With PBEsol, we obtain for Mg2GeO4 in Pbam (remark: doubtful: this method may have relaxed the cell to another structure than the given one) an average volume per atom of 9.5 Å³ per atom. In the lab, Mg2GeO4 (Fd-3m) shows a volume of 10.01 Å³/atom (diffraction).
Calculations on the (110) facet of IrCo2Ga in F-43m, no. 216 (t_film = 6.2 Å) with HSE06 yield a DOS near EF (about ±0.2 eV) of 0.270 states/eV per atom, a spin polarization P close to the Fermi level of -1.88 % and a highest spin magnetic moment among all atomic sites of 2.458 Bohr magnetons.
Calculations on the (110) facet of MnNi2Al3 in P4/mmm, no. 123 (t_film = 5.9 Å) with r²SCAN yield a theoretical E_gap of 0.00 eV.
Calculations on a neutral Se vacancy defect (VSe) (site 1 of 3) in ZnGaAlSe3Te in P1, no. 1 (35-atom supercell) with DD-PBE0+SOC yield a theoretical widest band gap in the vicinity of the Fermi level of 2.402 eV and a theoretical gap between the highest occupied and lowest unoccupied levels of 2.402 eV.
Calculations on the (100) facet of AgIn in P21/m, no. 11 (t_film = 13.0 Å) with PBEsol yield a work function of 4.04 eV.
Calculations on Ni substituting for Al (site 1 of 3) in Al3B3P4As2 in Cm (1 in 6) with r²SCAN+rVV10 yield a substitution energy of 0.68 eV.
Calculations on the (101) facet of Ti4CoBi2 in I4/mcm, no. 140 (t_film = 4.4 Å) with HSEsol (remark: doubtful) yield a theoretical E_gap of 0.26 eV.
With HSE06, we obtain for Co2Au10In3Sn in Cm a net spin moment of 0.25 μB per atom.
Calculations on Ti incorporated on the Mg sublattice (TiMg) in hexagonal magnesium diboride (substitution level 1/8) with HSE06 yield a DOS near EF (about ±0.4 eV) of 0.178 states/eV per atom.
With PBEsol, we obtain for Cd3ZnS3Te in R3m a CBM effective mass of 0.10 m₀.
Calculations on a neutral Cu interstitial (Cu_{i}) in MnIn2SnO6 in R-3, no. 148 (relative to the pure elements, supercell of 30 atoms) with vdW-DF (remark: not the ground state; doubtful: it includes the strain energy of another functional's geometry) yield a defect formation enthalpy ΔHf of 2.72 eV.
Calculations on the (11-20) facet of Cs5CuBi2 in R-3m, no. 166 (t_film = 6.4 Å) with r²SCAN yield an EA of 1.22 eV.
Calculations on PdPt3Te7Se in P1, no. 1 with r²SCAN yield an E_mix (ref. PdPt3Se8 and PdPt3Te8, both R-3) of 3.618 meV atom⁻¹, a polycrystalline Poisson's ratio ν (Hill average) of 0.356, a polycrystalline longitudinal sound velocity of 3.757 km s⁻¹, a transverse wave speed cT in a polycrystalline solid of 1.775 km s⁻¹ and a θD from the mean sound velocity of 206.4 K.
With r²SCAN+rVV10, we obtain for Hg incorporated on the In sublattice (HgIn) in Li2AgInCl6 in R3, no. 146 (substitution level 1/4) (remark: doubtful: it includes the strain energy of another functional's geometry) a substitution energy of 3.32 eV.
With HSE06, we obtain for the (100) surface of CaCuSn in P4/nmm (6.7 Å film) a theoretical E_gap of 0.00 eV.
With HSE06, we obtain for the (100) facet of Mn3B4 in Immm, no. 71 (t_film = 5.8 Å) (remark: doubtful: it includes the strain energy of another functional's geometry) a surface formation energy of 2.76 J/m².
Calculations on a neutral Nb vacancy defect (VNb) (site 2 of 2) in body-centered tetragonal niobium dioxide in I41/a, no. 88 (48-atom cell, O-rich growth conditions) with LAK (remark: doubtful: it includes the strain energy of another functional's geometry) yield a defect formation enthalpy ΔHf of -4.66 eV.
With r²SCAN+D3(BJ)-ATM, we obtain for RbNa2SbO4 in I-42m, no. 121 (remark: doubtful) an orientationally averaged effective hole mass (harmonic average) of 3.360 m₀.
With r²SCAN+SOC, we obtain for the (11-20) facet of Hf4InC2As in P-6m2, no. 187 (t_film = 5.0 Å) (remark: doubtful: it includes the strain energy of another functional's geometry) a surface formation energy of 2.23 J/m².
With MACE-MPA-0 (machine-learned potential), we obtain for Ta incorporated on the Nb sublattice (TaNb) (site 1 of 3) in ordered NbS0.5Se1.5 in P-6m2, no. 187 (substitution level 1/12) (remark: doubtful: it includes the strain energy of another functional's geometry) a substitution energy of -0.24 eV.
Calculations on Sn incorporated on the Co sublattice (SnCo) in full-Heusler Co2FeAl (substitution level 1/16) with HSE06 yield a DOS near EF (about ±0.4 eV) of 0.147 states/eV per atom, a spin polarization P close to the Fermi level of 57.25 %, a total spin magnetic moment of the cell of 45 Bohr magnetons and a highest spin magnetic moment among all atomic sites of 3.285 Bohr magnetons.
With r²SCAN, we obtain for Ti2As in P31m, no. 157 a DOS near EF (about ±0.4 eV) of 0.941 states/eV per atom.
With PET-OMAD-S (machine-learned potential), we obtain for Cs4Tl4Te4SeS in P-1, no. 2 a θD from the mean sound velocity of 74.65 K.
Calculations on the (010) facet of Sr2AuCu in P21/m, no. 11 (t_film = 6.7 Å) with r²SCAN yield a DOS near EF (about ±0.2 eV) of 0.505 states/eV per atom.